crystal  symmetry  case  method  V/N [Å^3/atom]  observed
fergusonite LuNbO4  C2/c  +1.5% biaxial strain in the (001) plane  MACE-MPA-0 (machine-learned potential)  12.3  -
Ta$_{7}$Ni  No. 139  -  r2SCAN  17.2  -
CdVO$_{3}$  No. 140  -  optPBE-vdW  11.0  CdVO3 (Pnma): volume 13.39 Å³/atom (diffraction)
W$_{2}$Pt$_{2}$AgAu  No. 74  -  MACE-MPA-0 (machine-learned potential)  16.4  -
Pt5NiAg4  P4/mmm  -  MACE-MPA-0 (machine-learned potential)  15.9  -
scrutinyite (lead(IV) oxide)  -  ε_[001] = +1.6%, uniaxial  PBEsol  13.8  unstrained PbO2 (Pbcn): volume 13.49 Å³/atom (diffraction)
Ta$_{3}$CoNi$_{2}$Si$_{3}$  No. 156  -  PBEsol  14.8  -
CdIn2SiO6  R-3  -  PBEsol  11.4  -